DFT results

With r2SCAN, we obtain for U3Co9Ge2B4 in P6/mmm, hexagonal a max. atomic moment of 2.26 Bohr magnetons, a μ_0M of 0.36 T, an absolute spin polarisation at the Fermi level of 38 % and a ferromagnetic stabilization energy relative to the lowest competing magnetic order of 4 meV per magnetic atom.
Calculations on U11N9 in C2/m with r2SCAN yield a net magnetization of 0.0 μB/atom.
Calculations on MnPtBi in F-43m with r2SCAN+rVV10 yield a heat of formation of -0.4 eV/atom.
With r2SCAN+rVV10, we obtain for Th3U2Pd2Pt13 in P4/mmm a volume per atom of 18 A^3/atom.
With r2SCAN, we obtain for IrAsSe in P213, cubic a volume per atom of 18 A^3/atom.
With r2SCAN, we obtain for Lu2TaNbO8 in P2, monoclinic a heat of formation of -3.5 eV/atom.
With r2SCAN, we obtain for CaFeO2 in P4/mmm, tetragonal a net magnetization of 0.0 μB/atom.
Calculations on cubic KCrF3 (kelvin: 600) with PBEsol+DMFT on the frontier bands at 600 K, paramagnetic yield a paramagnetic gap from DMFT on the frontier bands of 4.0 eV, a persistent local magnetic moment along one axis in the paramagnetic state (frontier-band DMFT) of 4 Bohr magnetons and a single-axis instantaneous local moment (frontier-band DMFT) of 3.99 Bohr magnetons.
Calculations on SbSe in P-3m1 with r2SCAN+rVV10 yield a volume per atom of 28 A^3/atom.
Calculations on RuIr2B2 in R3m, rhombohedral (no spin) with r2SCAN yield a heat of formation of -0.2 eV/atom.
With r2SCAN, we obtain for LiCo3Ge2 in P6/mmm a theoretical density of 6.57 g/cm^3, an energy relative to the most stable decomposition products of 210 meV per atom, a cohesive energy per atom of 3.86 eV/atom and a DOS at E_F of 0.80 per eV per atom.
Calculations on Tm2Te4O11 in C2/c, monoclinic with r2SCAN+rVV10 yield a K_0 of 76 GPa.
Calculations on ilmenite MgTiO3 with DD-r2SCANH yield an E_g^dir − E_g (DD-r2SCANH) of 0.02 eV.
Calculations on CaIrO3-type Mn2O3 with r2SCAN+U yield a K_0 of 191 GPa. In the lab, Mn2O3 (Ia-3) shows a bulk modulus of 169.1 GPa (powder, synchrotron X-ray diffraction in a diamond anvil cell).
Calculations on MnHg7O2 in C2/m, monoclinic with r2SCAN yield a max. atomic moment of 2.90 Bohr magnetons and a ferromagnetic stabilization energy relative to the lowest competing magnetic order of -9.7 meV per magnetic atom.
Calculations on Cs2PtO2 in Immm with r2SCAN yield a volume per atom of 21 A^3/atom.
With r2SCAN+U, we obtain for Mn4SbI5 in P-1, triclinic a theoretical bandgap of 2.7 eV.
With HSE06, we obtain for LiAlS2 in Pmc21, orthorhombic a theoretical direct gap E_g^dir of 4.42 eV.
Calculations on Mn2SeS in R3m, rhombohedral (transition: Néel) with r2SCAN fit to orders, Monte Carlo yield a Néel point from a spin-model fit to magnetic orders of 127 K.
With HSE06 with spin-orbit coupling, we obtain for chalcopyrite TlAgTe2 a SOC-induced band gap narrowing (HSE06) of 0.07 eV.
With r2SCAN, we obtain for Cs2CoF6 in I4/mmm, tetragonal a volume per atom of 20 A^3/atom. As measured, Cs2CoF6 (Fm-3m) has a volume of 19.68 Å³/atom (diffraction).
Calculations on LuAgSe2 in P-3m1, trigonal with r2SCAN yield a theoretical direct gap E_g^dir of 2.04 eV.
Calculations on Be(BF4)F in P212121, orthorhombic with r2SCAN yield a volume per atom of 14 A^3/atom.
Calculations on CaNiC in P42/mmc, tetragonal with r2SCAN yield a theoretical density of 3.90 g/cm^3, a cohesive energy per atom of 4.82 eV/atom and a DOS at E_F of 0.39 per eV per atom.
With HSE06, we obtain for Nd2O2Se in P-3m1, trigonal (remark: 4f levels left out) a theoretical bandgap of 3.1 eV.
Calculations on Ta2TcN2 in I4/mmm, tetragonal with r2SCAN yield a net magnetization of 0.0 μB/atom.
Calculations on BiCrIrO6 in P312, trigonal with r2SCAN+U yield a volume per atom of 12 A^3/atom.
Calculations on Ba4CaMn2MoO12 in R3m with r2SCAN+U yield a heat of formation of -2.7 eV/atom.
Calculations on Sc2BPS6 in P-3, trigonal with r2SCAN+rVV10 yield a volume per atom of 20 A^3/atom.
With PBEsol, quasi-harmonic to first order, we obtain for Cd2(CN2)F2 in P2/m, monoclinic a mean linear thermal expansivity at room temperature calculated with the PBEsol functional of 11.7 10⁻⁶/K, an average linear thermal expansion coefficient from 300 to 1000 K calculated with PBEsol of 12.8 10⁻⁶/K and a mode-averaged Grüneisen parameter at room temperature calculated with the PBEsol functional of 0.41.
Calculations on chalcopyrite AgAlS2 in I-42d, tetragonal with r2SCAN yield a theoretical density of 3.89 g/cm^3, an energy relative to the most stable decomposition products of -83 meV per atom and a cohesive energy per atom of 4.01 eV/atom. When it is measured, the density is 3.94 g/cm³ (chalcopyrite).
With r2SCAN, we obtain for wurtzite-derived Zn2SbN3 a volume per atom of 13 A^3/atom.